Computed values

BaRh2Ga2 in Fddd, no. 70 / r²SCAN / K_0: 81 GPa
NaGaS2 in I-42d, no. 122 / r²SCAN / K_0: 38 GPa
Ca3N in P-3m1, no. 164 / r2SCAN+rVV10 / K_0: 33 GPa
Ta3W2Mo4 in P-3m1, no. 164 / r2SCAN+rVV10 / K_0: 268 GPa
FeCo4 in I4/m, no. 87 / r²SCAN / K_0: 204 GPa
CsCl-type HfRu / r²SCAN / K_0: 209 GPa
HgTe in F-43m / r²SCAN / K_0: 40 GPa; vs experimental value: bulk modulus = 42.3 GPa
Nb2O2(SO4)3 in Pna21, no. 33 / r2SCAN+rVV10 / K_0: 46 GPa
Sc3Cu4Si4 in Immm / r²SCAN / K_0: 128 GPa
SmCuSb2 in P4/nmm, no. 129 / GGA-PBEsol / K_0: 80 GPa
Ni2Ge3O8 in C2/m, no. 12 / r2SCAN+U / K_0: 169 GPa
Mg2AuGa3 in P3m1, no. 156 / r²SCAN / K_0: 69 GPa
Ta4GaSi in I422 / r²SCAN / K_0: 217 GPa
Ruddlesden-Popper Ba2SnO4 / r²SCAN / K_0: 110 GPa
SnVO(PO4) in P-1, no. 2 / r2SCAN+U / K_0: 81 GPa
Y5Se7 in C2/m, no. 12 / r2SCAN+rVV10 / K_0: 71 GPa
Zr5Si3N in P63/mcm / r²SCAN / K_0: 158 GPa
La3HfPd12 in Im-3m, no. 229 / r²SCAN / K_0: 131 GPa
Mn3Co4Ge in I4/mmm / r²SCAN / K_0: 136 GPa
ZrCo3Si2 in C2/m, no. 12 / r²SCAN / K_0: 180 GPa
Fe2Sc4O9 in P-3c1 / r2SCAN+U / K_0: 196 GPa
ZrSnO4 in P2/c, no. 13 / GGA-PBEsol / K_0: 169 GPa
BaIrGa3 in Imma / r²SCAN / K_0: 85 GPa
Ho3Ga4 in Immm, no. 71 / r2SCAN+rVV10 / K_0: 81 GPa